We ran DFT-PBE on ordered InAs0.5Sb0.5 in P-4m2, no. 115 (remark: doubtful) and found that its C44 is 25.66 GPa, its Poisson's ratio (Voigt–Reuss–Hill average) is 0.307, its theoretical Vickers hardness (Hv, empirical model) is 2.808 GPa, its longitudinal acoustic velocity (polycrystalline average) is 3.528 km s⁻¹, its polycrystalline shear wave velocity is 1.862 km s⁻¹ and its elastic-constant Debye temperature TD is 193.2 K.

We ran GFN1-xTB (tight binding) on ordered GaP0.5As0.5 in P-4m2, no. 115 and found that its C44 is 41.54 GPa, its Poisson's ratio (Voigt–Reuss–Hill average) is 0.274, its theoretical Vickers hardness (Hv, empirical model) is 5.040 GPa, its longitudinal acoustic velocity (polycrystalline average) is 4.945 km s⁻¹, its polycrystalline shear wave velocity is 2.758 km s⁻¹ and its elastic-constant Debye temperature TD is 320.5 K.

When zinc monoxide (ZnO) in R-3m, no. 166 (lattice fixed to that of NiO) is calculated with DFT-PBEsol, the C44 is 109.0 GPa, the Poisson's ratio (Voigt–Reuss–Hill average) is 0.356, the longitudinal acoustic velocity (polycrystalline average) is 7.444 km s⁻¹, the polycrystalline shear wave velocity is 3.515 km s⁻¹ and the elastic-constant Debye temperature TD is 571.7 K. As measured, unstrained ZnO (P63mc) has a Poisson's ratio of 0.345 (isotropic average of measured elastic constants). As measured, unstrained ZnO (hexagonal, point group 6mm, P63mc) has a longitudinal speed of sound of 6.4 km/s (single crystal, extensional mode). As measured, unstrained ZnO (zincite, P63mc) has a transverse speed of sound of 2.95 km/s and a Debye temperature of 410 K (polycrystal, 298 K, from elastic constants, 99% dense).

When Zr2CN in P4/mmm is calculated with SevenNet-0 (machine-learned potential), the C44 is 103.4 GPa, the Poisson's ratio (Voigt–Reuss–Hill average) is 0.278, the longitudinal acoustic velocity (polycrystalline average) is 7.737 km s⁻¹, the polycrystalline shear wave velocity is 4.289 km s⁻¹ and the elastic-constant Debye temperature TD is 608.8 K.

We ran Tersoff (force field) on Ge5Si9 in R3m, no. 160 and found that its C44 is 49.42 GPa, its Poisson's ratio (Voigt–Reuss–Hill average) is 0.245, its theoretical Vickers hardness (Hv, empirical model) is 8.312 GPa, its longitudinal acoustic velocity (polycrystalline average) is 6.827 km s⁻¹, its polycrystalline shear wave velocity is 3.969 km s⁻¹ and its elastic-constant Debye temperature TD is 475.9 K.

We ran MACE-MPA-0 (machine-learned potential) on HfAl2BaO6 in P4/mmm, no. 123 and found that its C44 is 94.04 GPa, its Poisson's ratio (Voigt–Reuss–Hill average) is 0.286, its longitudinal acoustic velocity (polycrystalline average) is 6.481 km s⁻¹, its polycrystalline shear wave velocity is 3.549 km s⁻¹ and its elastic-constant Debye temperature TD is 532.2 K.

When HfW3C2 in P63/mmc is calculated with PET-OMAD-S (machine-learned potential) (remark: doubtful: the cell is unstable against strain in DFT), the C44 is 38.57 GPa.

When ordered AlAs0.25Sb0.75 in P-43m, no. 215 is calculated with PBE+D3(BJ), the C44 is 39.47 GPa.

When LuGaO3 in R3, no. 146 is calculated with DFT-PBEsol, the C44 is 43.24 GPa.

When CdZnSe2 in P3m1 is calculated with PET-OMat-S (machine-learned potential), the C44 is 17.27 GPa.

We ran vdW-DF on Ge3C in P-4m2, no. 115 and found that its C44 is 68.25 GPa, its Poisson's ratio (Voigt–Reuss–Hill average) is 0.203, its theoretical Vickers hardness (Hv, empirical model) is 8.127 GPa, its longitudinal acoustic velocity (polycrystalline average) is 5.360 km s⁻¹, its polycrystalline shear wave velocity is 3.273 km s⁻¹ and its elastic-constant Debye temperature TD is 403.3 K.

We ran DFT (LDA) on rock-salt TiN in Fm-3m and found that its C44 is 183.0 GPa, its Poisson's ratio (Voigt–Reuss–Hill average) is 0.227, its longitudinal acoustic velocity (polycrystalline average) is 10.43 km s⁻¹, its polycrystalline shear wave velocity is 6.200 km s⁻¹ and its elastic-constant Debye temperature TD is 979.9 K. When it is measured, the C44 is 170 GPa (cubic), the Poisson's ratio is 0.25, the longitudinal speed of sound is 9.4 km/s (Brillouin scattering), the transverse speed of sound is 5.72 km/s (Brillouin scattering) and the Debye temperature is 636 K (B1, calorimetric, computed per mole of metal atoms only, low-temperature specific heat).